How well do first-principles methods describe LaEuI4 (C2/c)?

Volume
- calculated, r2SCAN+rVV10: 38.19 Å³/atom
- measured: 38.22 Å³/atom (diffraction)